* ScZr2TiBi2 (I4mm): r2SCAN meta-GGA electrons per atom (filled shells, Bi 6s) 1.6, band centre from the Fermi level (filled shells, Bi 6s) -11.64 eV, electrons per atom (filled shells, Bi 6p) 3.8, band centre from the Fermi level (filled shells, Bi 6p) -3.34 eV
* ZrTiCN (No. 160): r2SCAN meta-GGA shear modulus 183 GPa, Young's modulus 443 GPa, Poisson ratio 0.21, density 6.11 g/cm³, hydrostatic bulk modulus 256 GPa, universal anisotropy index 0.00 [expt.: ZrTiCN (alloy, Fm-3m): Young's modulus = 430 GPa (sound velocity), Poisson's ratio = 0.21 (sound velocity)]
* YFeBC (P4/nmm): r2SCAN meta-GGA net moment 0.54 μB per atom
* Hf$_{2}$Cr$_{2}$C$_{3}$ (No. 12): r2SCAN meta-GGA shear modulus 145 GPa, Young's modulus 346 GPa, Poisson ratio 0.20, density 10 g/cm³, hydrostatic bulk modulus 188 GPa, universal anisotropy index 0.32